Al3 C2 P2 V1 (space group No. 164) by HSE -> formation energy -0.2 eV/atom
O2 Sn1 (space group No. 4) by GGA-PBEsol -> density 3.850 g/cm³, mean distance to the nearest neighbour 1.944 Å, lattice constant a 5.399 Å, lattice constant b 9.513 Å, lattice constant c 5.732 Å, β of the conventional cell 118.0 °; vs lab value: O2 Sn1 (P42/mnm): density 7 g/cm³ (288 to 298 K)
HfZrSi2 (space group P4/mmm), +1% uniaxial strain along [100] by LDA -> calculated band gap 0.0 eV
Mg2 O8 S1 Te1 (space group No. 115) by GGA-PBEsol (remark: doubtful) -> hole mass (harmonic mean over directions) 3.363 m_e
UFeSn (space group P-62m) by r²SCAN (remark: doubtful) -> formation energy -0.1 eV/atom
Cd1 Cu2 Ge1 Se2 Te2 (space group No. 5), -0.8% equibiaxial strain in (010) by mBJ -> calculated smallest direct gap 0.537 eV
cubic SrSnO3, +3% (111) biaxial strain, out-of-plane dimension fixed by HSE (remark: doubtful: two programs disagree under PBEsol) -> calculated band gap 2.3 eV; vs lab value: unstrained SrSnO3 (Pnma): band gap 4.1 eV
Al1 La2 O6 Y1 (space group No. 87), fixed La2ScAlO6 cell by HSE06+BSE -> refractive index at 589 nm with excitons 2.121
delta1-MoN by r²SCAN -> elastic constant C13 238.1 GPa, elastic constant C33 754.8 GPa, elastic constant C44 128.1 GPa, Poisson's ratio (Hill average) 0.290, longitudinal speed of sound in a polycrystal 8.225 km/s, transverse speed of sound in a polycrystal 4.476 km/s
Al6 As5 B1 P2 (space group No. 44), +0.5% equibiaxial strain in (001) by r²SCAN -> mean electron effective mass 0.35 m_e
Cu1 K1 Se3 U1 (space group No. 63) by GGA-PBEsol -> volume 25 Å³/atom
C4 Nb4 V1 (space group No. 87) by MACE-MPA-0 (machine-learned potential) (remark: without LO-TO splitting) -> highest zone-center phonon frequency 707 cm-1
Bi1 Cl4 Li2 S2 Sb1 (space group No. 38) by HSE06+D3 -> calculated smallest direct gap 2.899 eV, median energy of the optical transitions 6.534 eV
PrVOSe2 (space group C2/m), -0.5% biaxial strain in the (001) plane by PET-OMat-S (machine-learned potential) -> energy relative to the unstrained cell 0.527 meV/atom, mean in-plane stress, positive in tension -0.862 GPa
Fe1 Ni6 Pd1 (space group No. 187) by optB88-vdW -> net magnetic moment 0.8 μB/atom
Mg2 Pb1 Se2 Te1 (space group No. 71), uniaxially strained by +1.5% along [001] by GGA-PBEsol -> mean electron effective mass 0.31 m_e
Ge4 Ni1 Pd5 (space group No. 6), uniaxially strained by -1.5% along [100] by HSE12s -> volume 15 Å³/atom
Hg6S3SeTe2 (space group Cm) by PET-MAD-S 1.6 (machine-learned potential) (remark: without LO-TO splitting) -> highest zone-center phonon frequency 257 cm-1
Ba2WAlO6 (space group Fm-3m) by optPBE-vdW -> calculated band gap 0.0 eV
H1 Li1 Se1 (space group No. 9) by WC -> calculated smallest direct gap 2.594 eV
Na2 O1 (space group No. 227), +1% equibiaxial strain in (111) by HSE -> lattice constant a 9.954 Å, density 0.835 g/cm³, mean distance to the nearest neighbour 2.154 Å, shortest distance from O to its first shell of neighbours 2.151 Å, longest distance from O to its first shell of neighbours 2.157 Å, strain normal to the (111) plane -1.161 %; vs lab value: unstrained Na2 O1 (Fm-3m): density 2.36 g/cm³
Cd2 Cs1 Sb2 Tl1 (space group No. 164) by HSE -> calculated band gap 0.0 eV
Ca2HfNbSe6 (space group P4/mmm), on the lattice of Sr2HfNbSe6 by r²SCAN -> density of states within about 0.2 eV of the Fermi level 0.318 states/eV per atom
Ge3 Nb5 (space group No. 140), at 5 GPa by HSEsol -> volume 16 Å³/atom